{"formula": "Nb2O5", "sg": "Cmmm", "case": "+2% uniaxial strain along [001], other dimensions held", "xc": "GGA-PBE", "harmonic average of the effective mass of holes over crystal directions [m_e]": 2.203}
{"formula": "Ge2Lu2O5", "sg": "P-3m1, #164", "xc": "GGA-PBE", "remark": "doubtful", "mean atomic volume [Å^3/atom]": 15}
{"formula": "ordered ZnS0.625Se0.375", "sg": "P3m1, #156", "xc": "PET-OMat-S (machine-learned potential)", "mean atomic volume [Å^3/atom]": 21}
{"formula": "EuPdCdCu", "sg": "F-43m", "xc": "GGA-PBEsol", "formation energy from the elements [eV atom⁻¹]": -0.3}
{"formula": "ordered Mg0.375Zn0.625S0.875Se0.125", "sg": "P3m1, #156", "case": "-2% biaxial strain in the (11-20) plane", "xc": "HSE06@PBE", "computed smallest direct gap [eV]": 2.849}
{"formula": "MgHgS2", "sg": "P4/mmm", "xc": "GGA-PBEsol", "formation energy from the elements [eV atom⁻¹]": -0.7}
{"formula": "rock-salt IRb", "xc": "GGA-PBE", "static ε_r": 6, "experiment": "static permittivity = 4.91 (NaCl type)"}
{"formula": "Au3Cd", "sg": "Pm-3m, #221", "xc": "GGA-PBE", "density of states N(E) averaged over approximately E_F ± 0.2 eV [states/eV per atom]": 0.318}
{"formula": "ReS4Se4W3", "sg": "P3m1, #156", "case": "+2% biaxial strain in the (0001) plane", "xc": "r2SCAN+D3(BJ)", "mean atomic volume [Å^3/atom]": 20}
{"formula": "ordered AlIn0.5Ga0.5O3", "sg": "R3, #146", "case": "-2% biaxial strain in the (0001) plane", "xc": "GGA-PBE", "strain-induced change in total energy [meV per atom]": 12.36, "mean in-plane stress (negative in compression) [GPa]": -9.827}
{"formula": "AlGa2N2P", "sg": "P3m1, #156", "xc": "PET-MAD-S 1.6 (machine-learned potential)", "K_0 [GPa]": 144}
{"formula": "Hf3SnZr4", "sg": "Pmm2, #25", "xc": "GGA-PBE", "density of states N(E) averaged over approximately E_F ± 0.2 eV [states/eV per atom]": 0.970}
{"formula": "AlCNbTi", "sg": "P-6m2, #187", "case": "-0.5% biaxial strain in the (0001) plane", "xc": "PW91", "density of states N(E) averaged over approximately E_F ± 0.2 eV [states/eV per atom]": 0.343}
{"formula": "MgScGaO4", "sg": "R3m", "case": "+3% uniaxial strain along [0001]", "xc": "GGA-PBE", "average electron effective mass [m_e]": 0.41}
{"formula": "GeN2Zr", "sg": "P4/mmm, #123", "xc": "GGA-PBEsol", "wavenumber of the lowest-lying optical phonon at the Brillouin zone centre (negative if imaginary) [1/cm]": -160.5}
{"formula": "Mo3N5Zr2", "sg": "R-3m, #166", "case": "on the lattice of Ti3Zr2N5", "xc": "revPBE", "computed band-gap energy [eV]": 0.0}
{"formula": "MnPtAgGa", "sg": "F-43m", "xc": "GGA-PBE", "magnetic moment per atom [μB per atom]": 1.0}
{"formula": "AsIn3P2", "sg": "P3m1, #156", "xc": "SCAN", "mean atomic volume [Å^3/atom]": 26}
{"formula": "GaN4Y3", "sg": "P3m1, #156", "case": "at 8 GPa", "xc": "DFT-LDA", "remark": "doubtful", "mean atomic volume [Å^3/atom]": 14}
{"formula": "CdPbSnTe4", "sg": "R3m, #160", "xc": "rev-vdW-DF2", "formation energy from the elements [eV atom⁻¹]": -0.3}
{"formula": "Fe6Co", "sg": "C2/m", "case": "-1% uniaxial strain along [001]", "xc": "MEAM (force field)", "strain-induced change in total energy [meV per atom]": 1.137, "uniaxial stress σ (positive in tension) [GPa]": -3.158}
{"formula": "InAuO", "sg": "Cmme", "xc": "rSCAN", "density of states N(E) averaged over approximately E_F ± 0.4 eV [states/eV per atom]": 0.113}
{"formula": "cubic F3MnRb", "case": "-1% biaxial strain in the (001) plane", "xc": "GGA-PBEsol", "mean atomic volume [Å^3/atom]": 15}
{"formula": "AuCuGa2O4", "sg": "P-6m2, #187", "case": "at 9 GPa", "xc": "GGA-PBEsol", "mean atomic volume [Å^3/atom]": 11}
{"formula": "La4LuO9Y", "sg": "Cm, #8", "case": "-0.5% biaxial strain in the (100) plane", "xc": "GGA-PBEsol", "average electron effective mass [m_e]": 1.26}
{"formula": "ClPZn2", "sg": "P-4m2, #115", "case": "on the lattice of Ni2PCl", "xc": "GGA-PBE", "average distance from each atom to its closest neighbor [Å]": 2.235, "Zn-site bond length averaged over the 4 nearest neighbours [Å]": 2.266}
{"formula": "InPtTl", "sg": "F-43m, #216", "xc": "DFT-LDA", "remark": "without LO-TO splitting", "highest Γ-point phonon frequency [1/cm]": 134}
{"formula": "ordered Sc0.75In0.25N", "sg": "Pm-3m, #221", "xc": "RPBE", "wavenumber of the lowest-lying optical phonon at the Brillouin zone centre (negative if imaginary) [1/cm]": 153.9}
{"formula": "Al5As6In", "sg": "P3m1, #156", "xc": "HSE06@PBE", "computed band-gap energy [eV]": 1.6}
{"formula": "B2CaO6Sn", "sg": "R-3, #148", "xc": "SevenNet-l3i5 (machine-learned potential)", "mean atomic volume [Å^3/atom]": 11, "experiment": "volume = 10.96 Å³/atom (diffraction)"}
{"formula": "ZrVSi2", "sg": "Pmmm", "case": "on the lattice of NbVSi2", "xc": "GGA-PBE", "average distance from each atom to its closest neighbor [Å]": 2.555, "Zr-site bond length averaged over the 12 nearest neighbours [Å]": 2.768}
{"formula": "δ′-NbN", "sg": "P63/mmc", "case": "+1% uniaxial strain along [0001]", "xc": "optB88-vdW", "remark": "without LO-TO splitting", "highest Γ-point phonon frequency [1/cm]": 663}